First-principles data

DFT-HSE06 gives NaErTi₂O₆ [Pmc2₁, no. 26] (remark: 4f levels left out) a calculated energy gap of 4.55 eV. HSE06, on the structure from r2SCAN+U gives LiMnVF₆ [P321, no. 150] an electronic dielectric constant of 2.35. Boltzmann equation in r2SCAN+rVV10 predicts that Li2SiSe3 [Cc] has a relative coherence contribution to the lattice thermal conductivity at 300 K (BTE, r2SCAN) of 2.85 %, a κ_L anisotropy (max/min) at 300 K from the r²SCAN phonon BTE of 1.35, a 300 K lattice thermal conductivity (LTC) in the lowest-κ direction from r2SCAN Boltzmann transport calculations of 3.32 W/(m·K), a mean phonon Γ/ω at 300 K (r2SCAN BTE) of 1.71 % and an orientation-averaged phonon thermal conductivity at 300 K from r²SCAN Boltzmann transport calculations of 3.78 W/(m·K). derived from AMSET without the carriers' screening of phonons (r2SCAN's bands fitted to HSE06's, with spin-orbit coupling), and from the phonons' Boltzmann equation (r2SCAN) gives chalcopyrite magnesium germanium phosphide a figure of merit zT at 600 K and optimal hole doping, with κ_l scaled from its 300 K value of 0.101. DFT-r2SCAN predicts that a (211)-oriented surface of HfMo₂ [Fd3̄m, no. 227] has a surface energy per unit area of 2.96 J/m². DFT-r2SCAN gives a (013)-oriented surface of Ag₂NiF₆ [P2₁/c, no. 14] a surface energy per unit area of 0.47 J/m². DFT-r2SCAN gives a (001)-oriented surface of Mg₂AuInS₄ [Cm, no. 8] (a different cut) (remark: perhaps lowered by a distortion) a surface energy per unit area of 0.48 J/m². When Mg2SiO4 (Fd-3m) is measured, the formation enthalpy is -2130 kJ/mol (298.15 K). DFT-r2SCAN predicts that Mg2SiO4 [Fd-3m] has a ΔH_f of -3.04 eV atom⁻¹. TASK gives Ca₃ZnO₄ [R3̄c, no. 167] a calculated energy gap of 4.00 eV. DFT-r2SCAN gives Ta5Al3B [P63/mcm] a ΔH_f of -0.45 eV atom⁻¹. DFT-r2SCAN predicts that the (010) surface of Ti3Sn2O10 [Cmm2] has an E_vac − E_VBM of 7.73 eV. r2SCAN+U+rVV10 gives Ga₂VO₄ [Imma, no. 74] a bulk modulus B of 204 GPa. r2SCAN+rVV10 gives alpha-calcium pentafluoroaluminate a max. AOFM for longitudinal acoustic waves of 0.29 10⁻¹⁵ s³/kg, a largest Brillouin scattering figure of merit n⁷p²/ρv of 20.8 10⁻⁹ m² s/kg, a dn_avg/dP of 2.10 10⁻³ per GPa and a highest photoelastic stress coefficient of 6.11 per TPa. DFT-r2SCAN predicts that SiTeS [P2₁/c, no. 14] has a density of 3.32 g/cm^3, a signed distance to the hull of all other phases (positive above) of 25 meV/atom and an atomization energy per atom of 3.69 eV atom⁻¹. DFT-r2SCAN predicts that ZrNb2C3 [P-3m1] has a density of 7.34 g/cm^3, a signed distance to the hull of all other phases (positive above) of 5 meV/atom, an atomization energy per atom of 7.68 eV atom⁻¹ and an electronic DOS g(E_F) of 0.27 per eV per atom. DFT-r2SCAN gives Ca2AgSi3 [Fmmm] an intrinsic (phonon-limited) resistivity along the easy transport direction at 300 K of 31.10 μΩ cm. DFT-r2SCAN predicts that Mg₂Cu₃Be [P6₃/mmc, no. 194] has a G of 56 GPa and an elastic modulus of 143 GPa. DFT-r2SCAN gives the (010) surface of AlTa2O6 [P21/c] a surface energy per unit area of 1.24 J/m². Meep, on r2SCAN predicts that Sc₂Cu₅Al₅ [P6̄m2, no. 187] has a wire-grid PER at 365 nm of 30.3 dB and a wire-grid polarizer transmittance at 365 nm of 67 %. DFT-r2SCAN gives ZnAlAsSe [Pmm2, no. 25] a total magnetic moment per atom of 0.00 μB/atom. DFT-r2SCAN predicts that a (041)-oriented surface of LiMg₂Ag₂ [Cmcm, no. 63] has a surface energy per unit area of 0.92 J/m². r2SCAN, from the Fermi surface predicts that Hf₃C₂O [C2/m, no. 12] has an average Drude plasma frequency of 4.55 eV. DFT-r2SCAN predicts that YZr₄N₅ [I4/m, no. 87] has a charge-current spin polarization P_j (majority spin positive) of 0.00 %, an ω_p,min over all directions of 6.67 eV, a largest principal plasma frequency of 7.45 eV, a ρλ product of 9.4 10⁻¹⁶ Ω m², a resistivity × electron MFP, best axis of 8.2 10⁻¹⁶ Ω m² and a highest ρλ among the transport axes of 10.1 10⁻¹⁶ Ω m². a learned potential, quasi-harmonic to first order, on a structure that the potential relaxed and DFT didn't predicts that FeCo₄Ga [P3m1, no. 156] has a coefficient of linear thermal expansion parallel to c at 300 K (machine learning force field) of 10.6 10⁻⁶/K.